Computed values

With HSEsol, we obtain for FeRuPt4Ni4 (P4mm) (-0.75% biaxial strain in the (110) plane) a theoretical Eg of 0.00 eV.
Calculations on YCo2As2 (I4/mmm) with DFT-PBEsol (remark: without LO-TO splitting) yield a highest optical phonon frequency at Γ of 301 cm-1.
Calculations on PtGe3Ni2Si3 (Amm2) (at 16 GPa) with DFT-PBEsol (remark: doubtful) yield a D(E) averaged from about 0.2 eV below to about 0.2 eV above EF of 0.361 states/eV per atom.
Calculations on Ta5NbC3 (P31m) with PET-OMAD-S (machine-learned potential) yield an average volume per atom of 13.6 Å³/atom.
Calculations on LuMn2Si2 (I4/mmm) with DFT-r2SCAN yield a D(E) averaged from about 0.2 eV below to about 0.2 eV above EF of 0.529 states/eV per atom, a near-EF spin polarization of -27.43 % and a maximum local spin moment of 2.450 μ_B.
With MACE-MPA-0 (machine-learned potential), we obtain for ordered Cd0.875Zn0.125Se0.125Te0.875 (R3m) (+2% biaxial strain in the (0001) plane) an elastic strain energy of 5.556 meV per atom and a direction-averaged in-plane stress σip (positive for tension) of 1.241 GPa.
Calculations on TaNbVWTe8 (Cm) (+4.5% biaxial strain in the (100) plane) with DFT-HSE06 yield a magnetic moment of 0.24 μB/atom.
With r2SCAN-L, we obtain for In2GaAs3 (C2/m) (at 1 GPa) a theoretical Eg of 0.00 eV.
As measured, CsGdS2 (P63/mmc) has a volume of 29.35 Å³/atom (293 K, diffraction). With DFT-PBEsol, we obtain for CsGdS2 (P63/mmc) an average volume per atom of 28.5 Å³/atom.
With rSCAN, we obtain for Sc6RuTe2 (P-62m) (-2.25% uniaxial strain along [1-100]) (remark: doubtful: the cells may differ in a second way, such as a distortion that only some of them made, so their differences needn't come from the stated change) a D(E) averaged from about 0.2 eV below to about 0.2 eV above EF of 0.882 states/eV per atom.
Calculations on BaMgNi5P2 (P4/mmm) with DFT-PBEsol yield an average volume per atom of 15.2 Å³/atom.
With DFT-r2SCAN, we obtain for ZrMnRhGe (F-43m) a hole eff. mass (directional harmonic avg.) of 0.293 m₀, a polycrystalline shear modulus in the Voigt-Reuss-Hill approximation of 88.90 GPa, a Hill-averaged Young's modulus of 231.9 GPa, an elastic modulus C11 of 326.4 GPa and an elastic modulus C12 of 133.0 GPa.
As measured, unstrained MgGeO3 (Pbca) has an optical gap of 5.68 eV (polycrystal, 295 K, diffuse reflectance). With DFT-HSE06, we obtain for MgGeO3 (Pbca) (-1.5% biaxial strain in the (001) plane) a theoretical Eg of 5.11 eV.
With DFT-PBEsol, we obtain for ordered Ba0.2Sr0.8O (C2/m) an average volume per atom of 17.7 Å³/atom.
With DFT-PBEsol, we obtain for YGe3 (Cmcm) (+2% biaxial strain in the (100) plane) an average volume per atom of 20.5 Å³/atom.
With DFT-PBEsol, we obtain for MgPb3Sn2S6 (P3m1) an average volume per atom of 23.7 Å³/atom.